## GaAs (gallium(III) arsenide) (P3m1, No. 156), P$_{As}$, substitution level 1/18
GLLB-SC results
theoretical largest gap near E$_{F}$: 1.088 eV
theoretical occupied-unoccupied gap: 1.088 eV
experiment: undoped GaAs (phase not stated): band gap 1.42 eV (crystalline material)

## BiSn (I$\bar{4}$m2, No. 119), (100) facet, 15.5 Å slab
r2SCAN results
vacuum work function: 4.17 eV

## Sc4AlN5 (Immm), (010) surface, 8.9 Å film
r2SCAN results
conduction band minimum below the vacuum level: 3.02 eV

## ordered Na$_{0.5}$Li$_{0.5}$H (P4/mmm, No. 123)
PBEsol results
hole effective mass (harmonic mean over directions): 0.666 mₑ
ω$_{max}$(Γ) of the simulation cell: 1012 cm^-1
mixing energy relative to NaH and LiH in the Fm$\bar{3}$m structure: 60.70 meV/atom

## Cd$_{2}$SrBaNa$_{4}$Sb$_{4}$ (Pm, No. 6)
r2SCAN results
isotropic aggregate V$_{S}$: 1.811 km/s
Debye temperature from elastic constants: 192.4 K

## HgSbTe2 (P-6m2)
LDA results
remark: doubtful
average DOS within approximately ±0.2 eV of the Fermi level: 0.644 states/eV per atom
average electron speed at the Fermi level: 4.988 10⁵ m/s

## Sb$_{2}$Te$_{3}$ (antimony tritelluride) (Pnma, No. 62)
MACE-MPA-0+D3(BJ) (machine-learned potential) results
average volume per atom: 32.4 Å³ per atom
experiment: Sb2Te3 (R-3m): volume 31.97 Å³/atom (302 K, diffraction)

## Cu$_{4}$AgNi (Cm, No. 8)
PBE results
ΔE$_{f}$: 0.08 eV per atom